Computed values

When Na2FeS2O8 (No. 15) is calculated with PBE+U, the cell parameter a is 10.19 angstrom, the cell parameter along the b axis is 8.173 angstrom, the c is 9.094 angstrom and the angle between the a and c axes of the conventional cell is 118.4 deg.
In the lab, unstrained SbI3 (BiI3 type, R-3) shows a = 7.466 Å. In the lab, unstrained SbI3 (hexagonal, R-3) shows a density of 4.917 g/cm³ (290 K). When rhombohedral SbI3 (R-3) (+1% biaxial strain in the (0001) plane) is calculated with PBE+D3(BJ), the cell parameter a is 7.461 angstrom, the c is 20.34 angstrom, the density is 5.105 g cm⁻³, the mean nearest-neighbor separation is 3.019 angstrom, the minimum first-shell distance around Sb is 3.019 angstrom and the maximum distance from Sb to its first-shell neighbors is 3.057 angstrom.
When Sc2Ru3Ni3C2 (No. 115) is calculated with DFT (PBE), the cell parameter a is 3.974 angstrom, the c is 7.990 angstrom, the density is 7.808 g cm⁻³ and the mean nearest-neighbor separation is 2.138 angstrom.
We ran DFT (PBEsol) on Fe6GaSn (No. 187) (spins alternating (0001) planes) and found that its cell parameter a is 5.126 angstrom, its c is 4.271 angstrom, its density is 8.942 g cm⁻³ and its mean nearest-neighbor separation is 2.478 angstrom.
We ran DFT (PBE) on Cd3Zn3S4Se2 (No. 156) (-2% biaxial strain in the (0001) plane) and found that its cell parameter a is 3.993 angstrom, its c is 20.49 angstrom, its density is 4.811 g cm⁻³, its mean nearest-neighbor separation is 2.439 angstrom, its minimum first-shell distance around Zn is 2.344 angstrom and its maximum distance from Zn to its first-shell neighbors is 2.469 angstrom.
We ran PBE+D3(BJ) on Cd2HgBr3I3 (No. 119) (at 0.5 GPa) and found that its cell parameter a is 4.868 angstrom, its c is 24.67 angstrom, its density is 5.941 g cm⁻³, its mean nearest-neighbor separation is 2.897 angstrom, its minimum first-shell distance around Br is 2.845 angstrom and its maximum distance from Br to its first-shell neighbors is 3.443 angstrom.
We ran DFT (PBEsol) on PtCo3Si4 (Amm2) (+1% biaxial strain in the (010) plane) and found that its cell parameter a is 3.466 angstrom, its cell parameter along the b axis is 5.581 angstrom, its c is 9.787 angstrom, its density is 8.495 g cm⁻³, its mean nearest-neighbor separation is 2.345 angstrom and its minimum first-shell distance around Co is 2.310 angstrom.
When Al4TiC4 (P-3m1) (+3% uniaxial strain along [1-100]) is calculated with DFT (PBE), the cell parameter a is 3.360 angstrom, the c is 21.51 angstrom, the density is 3.285 g cm⁻³, the mean nearest-neighbor separation is 2.021 angstrom, the minimum first-shell distance around Al is 1.930 angstrom and the maximum distance from Al to its first-shell neighbors is 2.224 angstrom.
When SnGe2SeTe2 (No. 156) (-1.5% biaxial strain in the (0001) plane) is calculated with DFT (PBEsol), the cell parameter a is 4.108 angstrom, the c is 10.59 angstrom, the density is 6.418 g cm⁻³, the mean nearest-neighbor separation is 2.821 angstrom, the minimum first-shell distance around Te is 2.819 angstrom and the maximum distance from Te to its first-shell neighbors is 3.088 angstrom.
We ran DFT (PBEsol) on ordered In0.4Ga0.6P0.4As0.6 (No. 44) and found that its cell parameter a is 4.043 angstrom, its cell parameter along the b axis is 4.064 angstrom, its c is 28.85 angstrom, its density is 5.084 g cm⁻³, its mean nearest-neighbor separation is 2.449 angstrom and its minimum first-shell distance around Ga is 2.397 angstrom.
Experiment gives CrF2 (P21/c) a = 3.505 Å (diffraction cell quoted from ICSD 31827, on the paper's own axes) and a density of 3.79 g/cm³ (298 K). When chromium(II) fluoride (CrF2) (No. 14) is calculated with PBE+D3(BJ), the cell parameter a is 3.604 angstrom, the cell parameter along the b axis is 4.672 angstrom, the c is 5.514 angstrom, the density is 3.761 g cm⁻³, the mean nearest-neighbor separation is 1.978 angstrom and the angle between the a and c axes of the conventional cell is 121.1 deg.
When NdCo4Si2 (P42/mnm) is calculated with DFT (PBE), the cell parameter a is 7.264 angstrom and the c is 3.618 angstrom.